- GaBP2 [#156], -1% biaxial strain in the (0001) plane: PW91 lowest Γ-point phonon frequency excluding acoustic modes (imaginary reported as negative) 115.9 1/cm
- Ca3Fe2O6 [#139]: PET-OMat-S (machine-learned potential) (remark: without LO-TO splitting) highest phonon wavenumber at q = 0 (without LO–TO splitting) 670 1/cm
- EuCaMn4P4 [#10], -1.6% biaxial strain in the (001) plane: DFT-PBE magnetic moment 1.44 μB per atom
- TlMnF4 [#215]: DFT-PBEsol ρ_calc 4.389 g/cm3, mean nearest-neighbour (NN) spacing 1.957 angstrom, length of lattice vector a 5.025 angstrom, mean bond length between the Tl site and its 4 nearest neighbours 2.504 angstrom
- CoPd [#166], on the lattice of CoCu: optB88-vdW calculated energy gap 0.00 eV [experimental value: unstrained Pd0.5Co0.5 (alloy): band gap 0 eV (metallic, no gap)]
- ReSTe [R3m]: r²SCAN+D3(BJ) length of lattice vector a 3.277 angstrom, cell length c 19.95 angstrom, ρ_calc 9.286 g/cm3, mean nearest-neighbour (NN) spacing 2.494 angstrom
- TiVP4O14 [#1], -1% biaxial strain in the (001) plane: DFT-PBE largest local magnetic moment (spin contribution) 0.784 Bohr magnetons, strain energy per atom 0.936 meV per atom, average in-plane normal stress (+ tensile, − compressive) -1.152 GPa
- Mg3Zn2O5 [R-3m]: DFT-PBE mean atomic volume 9.8 Å³/atom
- Al4P2AsSb [#25]: DFT-PBEsol length of lattice vector a 4.025 angstrom, cell length b 8.061 angstrom, cell length c 5.682 angstrom, ρ_calc 3.302 g/cm3, mean nearest-neighbour (NN) spacing 2.434 angstrom, d_min(Al–first shell) 2.405 angstrom
- ZnGaPS [#160], -1.5% biaxial strain in the (0001) plane, other dimensions held: SevenNet-l3i5 (machine-learned potential) strain energy per atom 4.783 meV per atom, average in-plane normal stress (+ tensile, − compressive) -2.564 GPa
- SnWO5 [Cm], at 10 GPa: DFT-r2SCAN mean atomic volume 11.9 Å³/atom
- ScGaO3 [R3c], on the lattice of InGaO3: DFT-PBEsol Voigt–Reuss–Hill shear modulus 70.06 GPa, VRH-averaged elastic modulus E 182.2 GPa, C11 283.5 GPa, C12 134.4 GPa, C13 83.40 GPa
- Sc2BiAlO6 [#146]: HSE03 calculated smallest valence-to-conduction band gap at the same k-point 3.458 eV
- LaMnSi2 [#63], -3% biaxial strain in the (100) plane, other dimensions held: AM05 D(E) averaged from about 0.2 eV below to about 0.2 eV above E_F 0.491 states/eV per atom, degree of spin polarisation around E_F -19.98 %, largest local magnetic moment (spin contribution) 1.767 Bohr magnetons [experimental value: unstrained LaMnSi2 (TbFeSi2 type, Cmcm): ordered moment 2.07 μB (for Mn, neutron diffraction)]
- Ga4NPAs2 [#82], +2% biaxial strain in the (001) plane: BLYP mean atomic volume 21.3 Å³/atom
- ordered Sn0.5Si0.5O2 [#109]: DFT-PBEsol static dielectric constant 47.0
- cubic perovskite SrTaO3: MACE-MPA-0 (machine-learned potential) mean atomic volume 13.4 Å³/atom
- PbSiCTe [#160]: DFT (LDA) lowest Γ-point phonon frequency excluding acoustic modes (imaginary reported as negative) 53.69 1/cm
- Cs3BrI2 [#123]: PET-OMAD-S (machine-learned potential) (remark: without LO-TO splitting) highest phonon wavenumber at q = 0 (without LO–TO splitting) 86 1/cm
- AlB5N6 [#38]: PBE+D3(BJ) heat of formation -1.03 eV/atom
- ordered Hf0.25Ti0.75N [#65], +0.75% shear strain between [100] and [010]: DFT-PBE D(E) averaged from about 0.2 eV below to about 0.2 eV above E_F 0.417 states/eV per atom
- Zn4SSe2Te [P3m1]: DFT-PBE lowest Γ-point phonon frequency excluding acoustic modes (imaginary reported as negative) 36.28 1/cm
- BaSrMn2O6 [#187]: DFT-PBE (remark: not the ground state) heat of formation -2.27 eV/atom
- cubic barium tin oxide, -1.5% uniaxial strain along [001], other dimensions held: rigid-ion Morse (force field) strain energy per atom 2.777 meV per atom, stress along the uniaxial loading direction (positive for tension) -4.338 GPa
- Zr6CN5 [#12], +0.5% biaxial strain in the (010) plane: DFT-PBE D(E) averaged from about 0.4 eV below to about 0.4 eV above E_F 0.301 states/eV per atom, strain energy per atom 1.082 meV per atom, average in-plane normal stress (+ tensile, − compressive) 2.845 GPa
- Sc4InN5 [R-3m]: DFT-PBE mean atomic volume 11.8 Å³/atom
- K2PbGeO4 [#5]: mBJ calculated energy gap 4.15 eV
- smithsonite (ZnCO3) [R-3c], -0.8% biaxial strain in the (0001) plane: DFT-r2SCAN (remark: without LO-TO splitting) highest phonon wavenumber at q = 0 (without LO–TO splitting) 1424 1/cm [experimental value: unstrained ZnCO3 (R-3c): highest zone-centre phonon 1408 cm⁻¹ (powder, Raman)]
- chromium sulfur bromide [#59], -0.8% uniaxial strain along [001]: LDA (VWN) largest local magnetic moment (spin contribution) 2.777 Bohr magnetons [experimental value: CrSBr (Pmmn): ordered moment 3.09 μB (for Cr, at 1.8 K, by neutron diffraction, on a powder)]
- Li6NbAsO8 [P2], +1% uniaxial strain along [010]: PET-MAD-S 1.6+D3(BJ) (machine-learned potential) mean atomic volume 8.7 Å³/atom
- cubic cesium lead tribromide [#221], +1.2% uniaxial strain along [110]: rSCAN CBM effective mass 0.24 m_0
- Ge11Si [Cm]: DFT-r2SCAN length of lattice vector a 17.41 angstrom, cell length b 3.999 angstrom, cell length c 7.998 angstrom, ρ_calc 5.068 g/cm3, mean nearest-neighbour (NN) spacing 2.438 angstrom, lattice parameter β (conventional cell) 103.3 deg